First-principles data

GeAs2S2Te2 (No. 8), same cell size and shape as GeSb2S2Te2 by DFT (PBEsol) (remark: doubtful: the gap is so narrow that the bands may be crossed or inverted) -> calculated min. direct gap 0.207 eV
TaSi5C6 (No. 157) by DFT (PBE) (remark: doubtful) -> near-Fermi-level density of states (DOS, window half-width ≈ 0.4 eV) 0.253 states/eV per atom
MgCu4O5 (I-4) by DFT (PBEsol) -> near-Fermi-level density of states (DOS, window half-width ≈ 0.2 eV) 0.944 states/eV per atom
Ti (P6/mmm) by PET-OMat-S (machine-learned potential) -> atomic volume 17.1 A^3/atom [expt.: Ti (P63/mmc): volume 17.66 Å³/atom (diffraction)]
silver copper bromide AgCu2Br3 (No. 63) by MACE-MPA-0 (machine-learned potential) -> atomic volume 27.8 A^3/atom
barium tin sulfide BaSnS2 (No. 14), ε = +2% along [010], all other strain components zero by DFT (r2SCAN) -> calculated band gap Eg 1.91 eV [expt.: unstrained BaSnS2 (monoclinic, P21/c): band gap 2.4 eV]
ordered AlSe0.75S0.25 (No. 156), same cell size and shape as Ga4Se3S by hybrid DFT (HSE06) -> calculated band gap Eg 1.73 eV
Hf2V2GeSi (No. 99) by SevenNet-l3i5 (machine-learned potential) -> incompressibility 148 GPa